Ti3Cr3S (space group Cm) / DFT (LDA) / lattice constant a: 4.844 Å / lattice constant b: 7.632 Å / cell length c: 4.994 Å / volumetric mass density: 5.974 g/cm³ / avg. NN distance r_NN: 2.275 Å / lattice angle β of the conventional cell: 92.93 °
Cd₃O₈Sn₅ (space group Cm), -1.2% biaxial strain in the (001) plane / rVV10 / lattice constant a: 23.23 Å / lattice constant b: 3.958 Å / cell length c: 6.391 Å / volumetric mass density: 5.996 g/cm³ / avg. NN distance r_NN: 2.151 Å / minimum first-shell distance around Cd: 2.246 Å
CoNi₂PtSi₄ (space group Pm) / DFT-PBEsol / lattice constant a: 5.199 Å / lattice constant b: 3.358 Å / cell length c: 5.721 Å / volumetric mass density: 8.041 g/cm³ / avg. NN distance r_NN: 2.288 Å / lattice angle β of the conventional cell: 90.36 °
In₂N₂Sr₃Zr₃ (space group P4̄m2), -1.2% biaxial strain in the (001) plane / DFT-PBEsol / lattice constant a: 4.717 Å / cell length c: 9.630 Å / volumetric mass density: 6.154 g/cm³ / avg. NN distance r_NN: 2.510 Å / minimum first-shell distance around In: 3.198 Å / longest In bond length in the first coordination shell: 3.552 Å
HfN₅Ti₂V₂ (space group R3m) / DFT-PBE / lattice constant a: 3.024 Å / cell length c: 36.70 Å / volumetric mass density: 7.649 g/cm³ / avg. NN distance r_NN: 2.121 Å / minimum first-shell distance around V: 2.090 Å / longest V bond length in the first coordination shell: 2.098 Å
Nb (space group Im-3m) / DFT-PBE / lattice constant a: 3.303 Å / volumetric mass density: 8.566 g/cm³ / avg. NN distance r_NN: 2.860 Å / minimum pair distance r_min around Nb sites: 2.860 Å; vs lab value: a = 3.299 Å (298 K), density 8.57 g/cm³ (bc cubic, 293 K)
Ge₃HoNi₈ (space group C2/c) / DFT-PBE / lattice constant a: 6.433 Å / lattice constant b: 13.93 Å / cell length c: 7.570 Å / lattice angle β of the conventional cell: 113.8 °
Sb₂Te₃ (space group R3̄m), +2% biaxial strain in the (0001) plane / PBE+D3(BJ) / lattice constant a: 4.360 Å / cell length c: 29.18 Å / volumetric mass density: 6.496 g/cm³ / avg. NN distance r_NN: 3.054 Å / minimum first-shell distance around Sb: 3.026 Å / longest Sb bond length in the first coordination shell: 3.168 Å; vs lab value: unstrained Sb2Te3 (tetradymite, R-3m): density 6.44 g/cm³; unstrained Sb2Te3 (trigonal, R-3m): a = 4.252 Å
Ge₂SbTe₅V (space group P3m1), +1.6% biaxial strain in the (0001) plane / rev-vdW-DF2 / lattice constant a: 4.226 Å / cell length c: 16.44 Å / volumetric mass density: 6.241 g/cm³ / avg. NN distance r_NN: 2.894 Å / minimum first-shell distance around Te: 2.774 Å / longest Te bond length in the first coordination shell: 3.101 Å
Fe2OF3 (space group Cmcm), -1% biaxial strain in the (001) plane / DFT-PBE (remark: not the ground state) / lattice constant a: 7.003 Å / lattice constant b: 6.572 Å / cell length c: 6.236 Å / volumetric mass density: 4.274 g/cm³ / avg. NN distance r_NN: 1.996 Å / minimum first-shell distance around Fe: 1.890 Å
GaN₆Sc₄Y (space group P4mm), -2% uniaxial strain along [001] / DFT-PBEsol / lattice constant a: 3.207 Å / cell length c: 13.40 Å / volumetric mass density: 5.089 g/cm³ / avg. NN distance r_NN: 2.154 Å / minimum first-shell distance around N: 2.038 Å / longest N bond length in the first coordination shell: 2.431 Å
HfOS₃Zr (space group Amm2) / DFT-PBE / lattice constant a: 3.557 Å / lattice constant b: 8.698 Å / cell length c: 7.664 Å / volumetric mass density: 5.349 g/cm³ / avg. NN distance r_NN: 2.327 Å
FeMo₂O₈Rb (space group P3̄m1), -1.5% uniaxial strain along [1-100] / DFT (LDA) / lattice constant a: 5.453 Å / cell length c: 7.091 Å / volumetric mass density: 4.150 g/cm³ / avg. NN distance r_NN: 1.855 Å / minimum first-shell distance around O: 1.729 Å / longest O bond length in the first coordination shell: 1.836 Å; vs lab value: unstrained FeMo2O8Rb (P-3m1): a = 5.69, c = 7.48 Å
AlAsInP (space group Pmm2) / DFT-PBEsol / lattice constant a: 4.065 Å / lattice constant b: 4.091 Å / cell length c: 5.771 Å / volumetric mass density: 4.287 g/cm³ / avg. NN distance r_NN: 2.450 Å
AlAs₃In₃Sb (space group R3m) / DFT-PBEsol / lattice constant a: 8.607 Å / cell length c: 10.59 Å / volumetric mass density: 5.262 g/cm³ / avg. NN distance r_NN: 2.571 Å
Rb6Mn2O7 (space group P21/c) / PBE+U / lattice constant a: 6.965 Å / lattice constant b: 9.536 Å / cell length c: 11.69 Å / lattice angle β of the conventional cell: 123.9 °